DFT results

| formula | symmetry | method | average volume per atom [Å³/atom] | experiment |
|---|---|---|---|---|
| A15 Ta3Sn | - | SG4 | 18 | volume 18.36 Å³/atom (diffraction) |
| UCrO4 | P21/c | PBEsol | 12 | UCrO4 (Pbcn): volume 12.09 Å³/atom (diffraction) |
| Zr8N8Te3Se | Imm2 | PBEsol | 16 | - |
| In5As2Sb3 | Cm | r²SCAN | 32 | - |